DFT results

formula; space group; case; functional; result; measured
cubic Sc2RuAu(311) surface; Fm-3m, #225; -; DFT-r2SCAN; E_vac − EF 3.44 eV; -
Ho2CTe; P63/mmc; (10-12) surface; r2SCAN+rVV10; surface energy per unit area 1.18 J m⁻²; -
tetragonal AcNb4O6; P4/mmm, #123; -; DFT-r2SCAN; V/N 12.9 A^3/atom; -
orthorhombic V5Co; Cmmm, #65; -; DFT-r2SCAN; "largest site-resolved magnetic moment 1.20 μ_B; μ_0M_s 0.04 T; magnitude of the spin polarization at the Fermi level 27 %; E(lowest non-FM order) − E(FM) 30 meV per magnetic atom"; -
alpha-silver(II) fluoride; Pbca, #61; -; the RPA on formation and cohesion (on r2SCAN's orbitals); "RPA formation energy -1.10 eV per atom; cohesive energy in the random-phase approximation 2.50 eV per atom"; formation enthalpy -360.1 kJ/mol, or -1.244 eV per atom (at 298 K, from a thermochemical table)
cubic ReCo2; Fd-3m, #227; -; DFT-r2SCAN; net magnetization 1.28 Bohr magnetons per atom; -
tetragonal Cu3SiTe4; I-42m, #121; -; r2SCAN+rVV10; bulk modulus B 64 GPa; -
Mn5Si3-type pentaniobium trisilicide; -; -; DFT-r2SCAN; "density 7.02 g/cm3; energy relative to the most stable decomposition products 107 meV/atom; atomisation energy per atom 6.39 eV per atom; N(EF) 0.51 per eV per atom"; density 7.05 g/cm³ (hexagonal, stabilized by carbon, nitrogen and boron)